Q: What does GGA-PBE give for Cs<sub>3</sub>FeF<sub>6</sub> in Fm-3m?
A: The lowest q = 0 optical phonon frequency ν<sub>opt</sub> (minus sign if imaginary) is -60.22 cm^-1.

Q: What does SevenNet-0 (machine-learned potential) give for IrCo<sub>3</sub>Si<sub>4</sub> in R3 (uniaxially strained by +1% along [0001])?
A: The volume per atom is 11.7 Å3/atom.

Q: What does r²SCAN give for Ti<sub>2</sub>WCu<sub>3</sub> in P3m1 (pressure: 15 GPa)?
A: The volume per atom is 13.0 Å3/atom.

Q: What does GGA-PBE give for InGa<sub>2</sub>P<sub>3</sub> in P3m1 (in the InGa<sub>2</sub>As<sub>3</sub> lattice) (remark: doubtful: the gap is so narrow that the bands may be crossed or inverted)?
A: The computed E<sub>g</sub> is 0.06 eV.

When GaAs (sphalerite, F-43m) at ambient pressure is measured, the band gap is 1.42 eV (298 K).
Q: What does HSE06@PBE give for zinc blende GaAs (pressure: 4 GPa)?
A: The computed E<sub>g</sub> is 1.36 eV.

Q: What does GGA-PBE give for a sheet of GeS (-1.2% uniaxial strain in its plane, at right angles to a shortest lattice vector)?
A: The EA is 3.17 eV.

Task: estimate the optB88-vdW result for AgAuTe in Cmcm (remark: doubtful: it relaxed to a cell whose proportions differ from the given one's by over 8%; without LO-TO splitting).
Answer: highest-frequency Γ mode without LO–TO splitting 174 cm^-1

Measurements on NaLiV2O6 (C2/c) find a = 10.187, b = 9.074, c = 5.84 Å (on the paper's own axes).
Q: What does GGA-PBEsol give for NaLiV<sub>2</sub>O<sub>6</sub> in C2/c (ε<sub>biax</sub> = +2% in the (001) plane)?
A: The cell length a is 10.21 angstrom, the b-axis lattice constant is 10.24 angstrom, the cell parameter along the c axis is 5.752 angstrom, the theoretical density is 2.722 g/cm^3, the avg. NN distance r<sub>NN</sub> is 1.781 angstrom and the shortest V nearest-neighbour distance is 1.651 angstrom.

Task: estimate the PBE+D3(BJ) result for TaTi<sub>3</sub>S<sub>8</sub> in P-3m1.
Answer: volume per atom 18.1 Å3/atom

When Ga (Cmce) is measured, a = 4.511, b = 7.645, c = 4.517 Å (diffraction, on the paper's own axes).
Task: estimate the GGA-PBEsol result for Ga in Cmce (remark: doubtful).
Answer: b-axis lattice constant 7.590 angstrom

Task: estimate the MACE-MPA-0 (machine-learned potential) result for In<sub>2</sub>CS in P3m1 (+2% (0001) biaxial strain, out-of-plane dimension fixed) (remark: without LO-TO splitting).
Answer: highest-frequency Γ mode without LO–TO splitting 430 cm^-1

Q: What does GGA-PBEsol give for CdGeH<sub>3</sub>F<sub>3</sub> in Pmmm?
A: The theoretical density is 3.526 g/cm^3, the avg. NN distance r<sub>NN</sub> is 1.819 angstrom, the cell length a is 3.519 angstrom, the b-axis lattice constant is 3.831 angstrom, the cell parameter along the c axis is 8.561 angstrom and the average of the 6 shortest interatomic distances from the Ge site is 1.839 angstrom.